Simulation summary

Substitutional Bi on the S site (Bi(S)) (site 1 of 2) in InPS₂Se₂ (#1) (1 of 12 replaced) was studied in r2SCAN meta-GGA, where its net spin magnetisation per cell equals 1 μ_B and its highest spin magnetic moment among all atomic sites equals 0.319 μ_B.
Within BEEF-vdW, a neutral vacant O site (Va(O)) in MnCsO₆At (#149) (27-atom simulation cell) is found to have a net spin magnetisation per cell of 6.999 μ_B and a highest spin magnetic moment among all atomic sites of 2.589 μ_B.
Within DFT (PBEsol), ZnCdSnGeAs4 (P1) is found to have a formation enthalpy of -0.09 eV atom⁻¹.
zircon-type ScVO4 (I41/amd) was studied in r2SCAN meta-GGA, where its compression modulus equals 164 GPa. Experiment gives it a bulk modulus of 178 GPa (zircon, 300 K, high-pressure powder XRD).
the AuAsTe (010) surface (#8) (film thickness 4.0 Å) was studied in DFT-LDA, where its WF equals 4.14 eV.
The (100) surface of SrCo2Ga2 (P4/nmm) (10.4 Å film) was studied in DFT (PBEsol), where its DOS within ~0.2 eV of EF equals 0.746 states/eV per atom, its spin polarisation near the Fermi level equals -27.87 % and its highest spin magnetic moment among all atomic sites equals 1.115 μ_B.
Within DFT (PBEsol), the (110) surface of LuPb2 (I4/mmm) (10.9 Å film) is found to have a surface formation energy of 0.70 J m⁻².
Within rMS-RPBEl, V2AuS4 (Imm2) is found to have a DOS within ~0.2 eV of EF of 0.684 states/eV per atom.
Within TASK, Te substituting for In in delafossite CuInO2 (R-3m) (1 in 7) is found to have a calculated maximum bandgap in the neighbourhood of the Fermi energy of 1.703 eV and a calculated energy of the lowest unoccupied state relative to the highest occupied state of 0.000 eV.
Within mBEEF, Zr₂Al₄C₅ (#12) is found to have a DOS within ~0.4 eV of EF of 0.150 states/eV per atom.
Within HSE12s, a sheet of Sn2TeS6 (P-31m) (2 layers) is found to have a calculated smallest direct gap of 2.236 eV.
ordered AlGaSe₀.₂₅S₀.₂₅Te₂.₅ (#1) was studied in DFT-LDA (remark: doubtful: it includes the strain energy of another functional's geometry), where its formation enthalpy equals -0.40 eV atom⁻¹.